Pb3Pd2RuMg3 (space group #189), fixed Mg3RuPd2Sn3 cell; TM; theoretical VBM–CBM gap: 0.0 eV
Sn2STe (space group #123); MACE-MPA-0 (machine-learned potential); average volume per atom: 29 Å3/atom
AlGa2PAs2 (space group #156); r²SCAN; hole effective mass (harmonic mean over directions): 0.201 m₀
Hg3BeS2Se2 (space group Cmm2); B1WC; theoretical minimum direct energy gap: 1.122 eV; 50th-percentile optical transition energy: 4.777 eV
LiCa5Ag5Sn (space group Imm2); MACE-MPA-0 (machine-learned potential); average volume per atom: 25 Å3/atom
In2La2ZnMg (space group #71); SOGGA; average volume per atom: 26 Å3/atom
antiperovskite Ca3SnO (space group Pm-3m); QSGW; theoretical VBM–CBM gap: 0.8 eV
Tl2GeSe3 (space group #2), (001) in-plane biaxial strain of -0.75%; r²SCAN; a-axis lattice constant: 6.948 angstrom; lattice parameter b: 7.015 angstrom; unit cell dimension c: 8.859 angstrom; volumetric mass density: 6.594 g/cm^3; average nearest-neighbour interatomic distance: 2.610 angstrom; shortest bond length from Ge to its first coordination sphere: 2.317 angstrom; vs lab value: Tl2GeSe3 (P-1): a = 6.925, b = 6.934, c = 8.771 Å (X-ray diffraction, on the paper's own axes); unstrained Tl2GeSe3 (triclinic, P-1): density = 6.81 g/cm³ (X-ray density)
dilithium metasilicate (Li2SiO3) (space group #36), +3.6% strain along the [010] axis, no transverse cell relaxation; GGA-PBEsol; theoretical minimum direct energy gap: 5.284 eV
TlAl7Ir2Ba2 (space group #10); r²SCAN; E_f: -0.5 eV/atom
Np2KS6 (space group #71); r2SCAN-L; average DOS within approximately ±0.2 eV of the Fermi level: 0.728 states/eV per atom; spin polarization near EF: 99.72 %; maximum local spin moment: 3.446 μ_B
BiInKCs (space group #160), at 2 GPa; AK13; hole effective mass (harmonic mean over directions): 1.017 m₀
palladium monotelluride (PdTe) (space group #225); GGA-PBEsol; average volume per atom: 21 Å3/atom; vs lab value: PdTe (P63/mmc): volume = 21.17 Å³/atom (diffraction)
B2 ScRh (space group Pm-3m); GGA-PBEsol (remark: doubtful: two programs disagree under PBEsol); refractive index n (λ = 589 nm): 1.788; imaginary part of the refractive index at 193 nm: 2.532
Re5V4 (space group #139); PET-OMat-S (machine-learned potential); G_VRH: 133.1 GPa; Young's modulus (Voigt–Reuss–Hill average): 343.7 GPa; elastic constant C11: 442.4 GPa; elastic constant C12: 198.0 GPa; elastic constant C13: 183.7 GPa; elastic constant C33: 457.9 GPa
Sn4Ir2Mn (space group #166); MACE-MPA-0 (machine-learned potential) (remark: not the ground state; without LO-TO splitting); highest-frequency Γ mode without LO–TO splitting: 159 cm⁻¹
HgSn2PbSe4 (space group #65); GGA-PBEsol; E_f: -0.4 eV/atom
Ba6SnO8 (space group Fm-3m), -3% biaxial strain in the (001) plane; HSE (remark: doubtful: two programs disagree under PBEsol); E_strained − E_unstrained: 19.54 meV per atom
MnNb2 (space group #139); r²SCAN; average DOS within approximately ±0.2 eV of the Fermi level: 0.479 states/eV per atom; average Fermi velocity: 6.005 10⁵ m/s; G_VRH: 74.58 GPa; Young's modulus (Voigt–Reuss–Hill average): 199.9 GPa; elastic constant C11: 344.5 GPa; elastic constant C12: 146.6 GPa
MgZnSe2 (space group P-6m2), +2% uniaxial strain along [0001]; GGA-PBEsol; a-axis lattice constant: 4.335 angstrom; unit cell dimension c: 5.760 angstrom; volumetric mass density: 4.387 g/cm^3; average nearest-neighbour interatomic distance: 2.503 angstrom; shortest bond length from Mg to its first coordination sphere: 2.503 angstrom; maximum first-shell bond length around magnesium: 2.880 angstrom
YCuAlGa (space group Cmc21); MS-B86bl; E_f: -0.5 eV/atom
Ba5Bi2OSe (space group P4/mmm), on the lattice of Ba5Bi2OTe; SevenNet-0+D3(BJ) (machine-learned potential); elastic constant C44: 11.60 GPa; Poisson's ratio from the Hill-averaged bulk and shear moduli: 0.298; longitudinal wave velocity of the polycrystalline aggregate: 2.847 km s⁻¹; shear sound speed (polycrystalline): 1.527 km s⁻¹; Debye temperature from elastic constants: 149.9 K
NiSb4Te7 (space group P-3m1), at 8 GPa; optPBE-vdW (remark: doubtful: the average over energy may be far from the value at the Fermi level itself, and can even change the other way); average DOS within approximately ±0.4 eV of the Fermi level: 0.461 states/eV per atom
NbLaBa2O6 (space group #12), +3% uniaxial strain parallel to [010]; r²SCAN; E_strained − E_unstrained: 5.937 meV per atom; axial stress under uniaxial loading (tensile positive): 4.082 GPa